Calculated properties

r2SCAN+U+rVV10 predicts that C14H26CoO20S2 (space group #2) has a volume per atom of 9 Å3/atom.
r²SCAN predicts that HfNpN2Te (space group #11) has a volume per atom of 20 Å3/atom.
r²SCAN predicts that the strontium tin fluoride SrSnF6 (space group #148) has a volume per atom of 13 Å3/atom.
r²SCAN predicts that KCs2AsO4 (space group #11) has a volume per atom of 22 Å3/atom.
r²SCAN gives intermetallic PdAg2Zn4 (space group #10) a volume per atom of 15 Å3/atom.
r²SCAN predicts that intermetallic BaSr4Tl5 (space group #123) has a volume per atom of 35 Å3/atom.
r2SCAN+rVV10 predicts that the thallium strontium neptunium selenide Tl2SrNpSe4 (space group #10) has a volume per atom of 30 Å3/atom.
r2SCAN+U+rVV10 predicts that RbAgMn2Br8 (space group P-3) has a volume per atom of 30 Å3/atom.
r²SCAN predicts that the titanium rhodium silicide Ti4Rh7Si6 (space group #229) has a volume per atom of 14 Å3/atom.
r²SCAN gives intermetallic Ti4Ni5Cu (space group #123) a volume per atom of 13 Å3/atom.
r²SCAN predicts that Lu3Mn3Ga2Si (space group P-62m) has a volume per atom of 19 Å3/atom. In the lab, Lu3Mn3Ga2Si (P-62m) shows a volume of 18.78 Å³/atom (diffraction).
r2SCAN+rVV10 predicts that the barium bismuth nitride Ba3BiN2 (space group #63) has a volume per atom of 30 Å3/atom.
r²SCAN gives intermetallic MnCuGaAl (space group #47) a volume per atom of 13 Å3/atom.
r²SCAN gives intermetallic VPd7 (space group #139) a volume per atom of 15 Å3/atom.
r²SCAN gives intermetallic Ca3CuGa2 (space group #62) a volume per atom of 25 Å3/atom.
r2SCAN+rVV10 predicts that intermetallic SrPt2SnBi (space group #11) has a volume per atom of 24 Å3/atom.
r2SCAN+rVV10 gives the bismuth gallium aluminum sulfide BiGaAl2S6 (space group #15) a volume per atom of 24 Å3/atom.
r2SCAN+rVV10 gives intermetallic Ca4SnBi2 (space group #12) a volume per atom of 33 Å3/atom.
r²SCAN gives the lead chromium sulfide PbCr5S8 (space group #12) a volume per atom of 19 Å3/atom.
r2SCAN+U predicts that Li2NiO2 (space group P-3m1) has a volume per atom of 8 Å3/atom. When Li2NiO2 (Immm) is measured, the volume is 9.39 Å³/atom (diffraction).
r²SCAN predicts that the tantalum molybdenum gallium carbide TaMoGaC (space group #187) has a volume per atom of 14 Å3/atom.
r2SCAN+U gives Mn9P8O32 (space group #2) a volume per atom of 13 Å3/atom.
r2SCAN+rVV10 predicts that monoclinic Bi5O7I has a volume per atom of 19 Å3/atom. In experiments on it, the volume is 18.93 Å³/atom (diffraction).
r2SCAN+rVV10 gives CmSbBr6 (space group #5) a volume per atom of 35 Å3/atom.
r²SCAN predicts that the calcium nickel zinc germanide Ca2NiZn3Ge4 (space group #115) has a volume per atom of 18 Å3/atom.
r2SCAN+rVV10 predicts that Na3ScBr6 (space group P-31c) has a volume per atom of 29 Å3/atom. Experiment gives Na3ScBr6 (P-31c) a volume of 29.78 Å³/atom (diffraction).
r²SCAN predicts that intermetallic Ba2Sr6PtIn (space group #225) has a volume per atom of 51 Å3/atom.
r²SCAN gives intermetallic Sr12MgAg6 (space group #204) a volume per atom of 39 Å3/atom.
r²SCAN predicts that Ta3SiS6 (space group #193) has a volume per atom of 19 Å3/atom.
r2SCAN+U gives ZnNi4O5 (space group C2/m) a volume per atom of 9 Å3/atom.
r²SCAN gives intermetallic TaV5Ir2 (space group #115) a volume per atom of 14 Å3/atom.
r²SCAN predicts that the lithium scandium plutonium sulfide Li2ScPuS4 (space group #10) has a volume per atom of 20 Å3/atom.